ThOSe (P4/nmm), S substituting for Se, 1 in 8 by PBE0 → calculated largest energy gap near the Fermi level 2.401 eV, calculated energy gap between occupied and unoccupied states 2.401 eV [lab value: undoped ThOSe (P4/nmm): band gap 1.65 eV (single crystal, single-crystal optical absorption)]
trigonal Ge₅Si₃ (P3m1, #156), Sb_Ge (site 5 of 5), 1 of 20 replaced by GGA-PBE → calculated largest energy gap near the Fermi level 0.234 eV, calculated energy gap between occupied and unoccupied states 0.000 eV
cristobalite-type BPO₄ (I4̄, #82), vanadium substitutional on P, 1 of 5 replaced by GGA-PBEsol → calculated largest energy gap near the Fermi level 3.414 eV, calculated energy gap between occupied and unoccupied states 3.414 eV
trigonal InGaAlP₃ (P3m1, #156) by HSE → calculated largest energy gap near the Fermi level 1.876 eV, calculated energy gap between occupied and unoccupied states 1.876 eV
trigonal MgZn₅O₆ (P3m1, #156), N_O (site 3 of 6), dopant: N, 16.7% by HSE → calculated largest energy gap near the Fermi level 0.298 eV, calculated energy gap between occupied and unoccupied states 0.000 eV, total spin magnetic moment of the cell 0.995 Bohr magnetons, maximum site-projected spin moment 0.694 Bohr magnetons
cubic diamond (C), Sb_C, 1 of 54 replaced by GGA-PBE → calculated largest energy gap near the Fermi level 3.516 eV, calculated energy gap between occupied and unoccupied states 0.000 eV [lab value: undoped C (diamond, Fd-3m): band gap 5.4 eV (298 K)]
monoclinic Ge₃Si₄ (Cm, #8), Si_Ge (q = 0) (site 3 of 6), 42-atom supercell by HSE06@PBE → calculated largest energy gap near the Fermi level 0.956 eV, calculated energy gap between occupied and unoccupied states 0.956 eV
orthorhombic HfSn₂GeO₈ (Immm, #71), V_Sn (q = 0), 24-atom supercell by AM05 → calculated largest energy gap near the Fermi level 1.040 eV, calculated energy gap between occupied and unoccupied states 0.000 eV